Computed values

According to r²SCAN+rVV10, Sc2BiSe (P-6m2) has an intermediate principal plasma energy normalized to the largest of 1, an α_sol (flat surface) of 61 %, a luminous transmittance in daylight (10 nm film) of 44 %, a quasi-static Q_LSPR (−ε1/ε2) at 633 nm of 0.00, a reflectivity at 633 nm of 36 % and an absolute reflectance anisotropy between polarizations at 633 nm of 1 points.
At the r²SCAN+rVV10 level, CaSn4Te5 (I4/mmm) shows a volume per atom of 31.9 Å^3/atom.
At the r²SCAN level, BaTaO3 (Pm-3m) shows a bulk modulus K of 196 GPa.
At the r²SCAN level, the (100) surface of Sc4Pt2In5 (P2/m) shows a surface formation energy of 1.05 J m-2.
According to strained cells' levels (r²SCAN, without spin-orbit coupling), Ag2SnCl6 (R-3) has a DP constant for holes of 2.0 eV.
At the r²SCAN level, La4GaSi3 (Pmm2) shows a shear modulus μ of 42 GPa and a Young's modulus of 104 GPa.
According to r²SCAN with independent particles and r²SCAN0's gap, where absorption reaches 1 per μm, pyrochlore scandium digermanate (gap: own, wavelength: 193, thickness: 500) (remark: by direct transitions alone, 0.12 eV above the indirect gap) has an optical absorption edge taken at α = 1 μm⁻¹ of 6.90 eV.
At the r²SCAN level, CrFeP (Pnma) shows a volume per atom of 11.4 Å^3/atom. In the lab, it shows a volume of 11.55 Å³/atom (diffraction).
According to r²SCAN, SrPdTl2 (Cmcm) has a density of 9.68 g cm⁻³, a decomposition energy (negative if stable) of -27 meV atom⁻¹, an E_coh per atom of 3.00 eV per atom and a N(EF) of 0.53 per eV per atom.
At the r²SCAN0, of the electrons alone, at long wavelengths level, gamma-dicalcium germanate shows an optical birefringence of 0.041 and an index of refraction (n) of 1.668.
According to r²SCAN, HgMoO4 (mercuric molybdate) (P2/c) has a heat of formation of -1.54 eV per atom.
According to r²SCAN, ZnBeO2 (I-42d) has a net magnetic moment μ of 0.00 Bohr magnetons per atom.
According to HSE06, Ga2SnTe (P-4m2) has a calculated min. direct gap of 0.37 eV, a calculated band gap including spin-orbit coupling of 0.17 eV, a density of 5.30 g cm⁻³ and a decomposition energy (negative if stable) of 50 meV atom⁻¹.
At the r²SCAN level, the LaZn5(11-21) surface (P6/mmm) shows a vacuum work function of 3.78 eV.
According to r²SCAN+rVV10, the Cd3Te2Se(010) surface (Imm2) has an E_vac − E_VBM of 5.63 eV.
According to r²SCAN+rVV10, Ag2HgSiSe2S2 (P1) has a volume per atom of 23.2 Å^3/atom.
According to LDA, chromium gallium carbide MAX phase has a net magnetic moment μ of 0.00 Bohr magnetons per atom.
At the AMSET without the carriers' screening of phonons (r²SCAN's bands fitted to HSE06's, with spin-orbit coupling) level, ordered ZnSn0.5Ge0.5P2 (I-4) shows a relative contribution of polar optical phonons to hole scattering in the pure crystal at 600 K of 84 %, an AMSET p-type PF_best/PF_worst at 600 K and the optimal doping for the best axis of 1.0, a p-type PF_max (AMSET, best axis, 600 K) of 57.4 μW/(cm K²), a p-type conductivity at p = 10¹⁹ cm⁻³ and 600 K (AMSET) of 94 S/cm and an AMSET-calculated mobility at 600 K for a hole concentration of 10¹⁹ cm⁻³ of 59 cm²/(V s).
According to r²SCAN, for the best-conducting or the mean polarisation, Hf6C (P-31m) (remark: above a zero of ε1 at 0.64 eV that is too damped to count) has a first plasmon energy Ep (best-conducting or mean polarisation) of 8.79 eV.
At the r²SCAN level, Sc3SbTe3 (I4132) shows a net magnetic moment μ of 0.00 Bohr magnetons per atom.
According to r²SCAN, orthorhombic lanthanum yttriate (Pnma) has a shear modulus μ of 65 GPa and a Young's modulus of 170 GPa.
At the HSE06 level, BaBi2Nb2O9 (BBN) (I4/mmm) shows a volume per atom of 13.6 Å^3/atom.
At the r²SCAN's bands fitted to HSE06's (with spin-orbit coupling) level, PbLa2Te4 (C2/m) shows a SOC-included HSE06 gap of the input bands of 1.20 eV.
According to Meep, on r²SCAN, Hf2ZnN (Cmcm) has a dense-line contrast of the mask of 97.3 % and a mask ΔBF between two pitches of 6.0 nm.
At the r²SCAN, intrinsic part, bands filled at 300 K level, LiAu3Sn4 (P63mc) (remark: two meshes differ by 58) shows a SHC for spin along the spin-current direction (r2SCAN) of 89 ħ/e S/cm.
At the r²SCAN+rVV10 level, SrPd6Sn4 (P-6m2) shows a bulk modulus K of 120 GPa.
According to r²SCAN+rVV10, Li3YIn4 (I-4m2) has a density of 5.36 g cm⁻³, a decomposition energy (negative if stable) of 44 meV atom⁻¹, an E_coh per atom of 2.89 eV per atom and a N(EF) of 0.31 per eV per atom.
At the r²SCAN, from the optical spectrum level, Sr2Zn2Al (Immm) shows a free-carrier plasma frequency ωp of 4.30 eV.
According to Boltzmann equation in r²SCAN, BeSnP2 (I-42d) has a Wigner coherence term as a fraction of the total lattice thermal conductivity at room temperature (r2SCAN, Boltzmann transport) of 0.39 %, a max/min LTC anisotropy at room temperature (DFT-r2SCAN + BTE) of 1.12, a smallest principal value of the lattice thermal conductivity tensor at room temperature from the Boltzmann transport equation with r²SCAN of 32.99 W/(m K), a mean relative phonon linewidth at room temperature (r2SCAN) of 0.3 % and a directionally averaged lattice thermal conductivity κL at room temperature from the r2SCAN phonon BTE of 35.58 W/(m K).
At the r²SCAN level, the Tc2Al(001) surface (I4/mmm) shows a surface formation energy of 2.80 J m-2.
According to phonons alone in r²SCAN, at 300 K, Hf4SiC2 (Cmcm) has an electron MFP at room temperature from r²SCAN of 5.9 nm.
According to r²SCANh, NaAgGa2O4 (I-4) has a heat of formation of -1.71 eV per atom.